Calculated properties

With DFT (PBEsol), we obtain for MgFeO2 [R-3m] (-0.8% biaxial strain in the (0001) plane) a net magnetic moment μ of 1.0 μ_B/atom.
With PBE+D3(BJ), we obtain for titanium(II) bromide [P-3m1, trigonal] a net magnetic moment μ of 0.1 μ_B/atom.
With HSE06 hybrid DFT, we obtain for a two-dimensional crystal of LuGdBr$_6$ a net magnetic moment μ of 0.9 μ_B/atom.
Calculations on BaFe4Sb12 [Im-3] with r2SCAN+rVV10 yield a net magnetic moment μ of 0.1 μ_B/atom.
Calculations on Fe$_{10}$Sr$_4$NaP$_{10}$ [I4/m, tetragonal] with DFT (PBE) yield a net magnetic moment μ of 0.0 μ_B/atom.
With DFT (PBE), we obtain for V$_6$ZrGe$_4$Si$_2$ [P6/mmm, hexagonal] a net magnetic moment μ of 0.0 μ_B/atom.
With HSE06 hybrid DFT, we obtain for TiBi$_2$SrO$_6$ [P4/mmm, tetragonal] a net magnetic moment μ of 0.2 μ_B/atom.
With rev-vdW-DF2, we obtain for FeCl2 [C2/m] (+3% biaxial strain in the (001) plane) (remark: not the ground state) a net magnetic moment μ of 0.0 μ_B/atom. As measured, unstrained FeCl2 (R-3m) has a saturation moment per atom of 1.467 μB (single crystal, in a saturating field, 4.2 K, saturation magnetisation above the metamagnetic transition).
With PBEsol+U, we obtain for Fe$_2$LaSrO$_6$ [R32, rhombohedral] a net magnetic moment μ of 0.9 μ_B/atom.
With DFT (PBE), we obtain for a two-dimensional crystal of MnSiS$_3$ a net magnetic moment μ of 0.5 μ_B/atom.
Calculations on CuFeSeTe [R3m] with DFT (PBE) yield a net magnetic moment μ of 0.7 μ_B/atom.
Calculations on SbFeO$_3$ [R3c, rhombohedral] with HSE06 hybrid DFT (remark: not the ground state) yield a net magnetic moment μ of 1.0 μ_B/atom.